Computed values

At the PBEsol level, AgF (Pm-3m) (+2% biaxial strain in the (001) plane) shows a lowest optical phonon at the zone centre (negative if imaginary) of 130.1 cm⁻¹. According to PBE, orthorhombic platinum monosilicide has a volume of 15.4 Å³/atom. When PtSi (Pnma) is measured, the volume is 14.79 Å³/atom (diffraction). At the PBEsol level, HfMn6Sn6 (P6/mmm) (-1.5% uniaxial strain along [0001]) shows a mean transverse strain of 0.285 %. At the WC level, AlFeLa₂O₆ (P4/mmm, No. 123) shows a density of states within about 0.2 eV of the Fermi level of 0.334 states/eV per atom, a spin polarisation near the Fermi level of -38.49 % and a largest spin moment on one atom of 3.299 μB. According to PBEsol, Pb5SSe2Te2 (R3m) (+2.4% biaxial strain in the (0001) plane, other dimensions held) has a mean electron effective mass of 0.12 m_e. At the r2SCAN level, a sheet of VMoS₄ shows a calculated band gap of 0.00 eV. At the SevenNet-l3i5 (machine-learned potential) level, AlTa₈ZrC₆ (P-6m2, No. 187) shows a volume of 13.4 Å³/atom. According to PET-OMat-S (machine-learned potential), B2 TiRu (Pm-3m) has a volume of 14.6 Å³/atom. Experiment gives it a volume of 14.42 Å³/atom (diffraction). At the PBEsol level, hcp technetium (P6₃/mmc, No. 194) shows a volume of 14.0 Å³/atom. As measured, it has a volume of 14.30 Å³/atom (diffraction). According to PBEsol, AlAuCu₂ (Fm-3m, No. 225) has a lowest optical phonon at the zone centre (negative if imaginary) of 153.7 cm⁻¹. At the r2SCAN level, ruthenium metal (Im-3m, No. 229) shows a density of states within about 0.2 eV of the Fermi level of 1.869 states/eV per atom. According to PBEsol, tetragonal BaNi2As2 (I4/mmm) has a lattice constant a of 4.086 Å, a lattice constant c of 11.65 Å, a density of 6.910 g/cm³, a mean distance to the nearest neighbour of 2.546 Å, a shortest distance from Ba to its first shell of neighbours of 3.395 Å and a longest distance from Ba to its first shell of neighbours of 3.557 Å. As measured, it has a = 4.141, c = 11.642 Å (single crystal, 295 K, single-crystal X-ray diffraction).